Within PBEsol, AuIr in Pm-3m, no. 221 is found to have a crystallographic density D_x of 20.87 g/cm3, a ⟨d_NN⟩ of 2.719 Å, a cell length a of 3.140 Å and an average of the 8 shortest interatomic distances from the Au site of 2.719 Å.
B11 AgZr was studied in rVV10, where its average volume per atom equals 20.6 Å³ per atom. Experiment gives it a volume of 19.85 Å³/atom (diffraction).
MgSSe2Zn2 in I-4m2, no. 119 was studied in PET-OMat-S (machine-learned potential), where its ΔH_f equals -0.90 eV per atom.
ordered KI0.5Br0.5 in P4/mmm, no. 123 was studied in PET-OMAD-S (machine-learned potential), where its bulk modulus equals 13 GPa.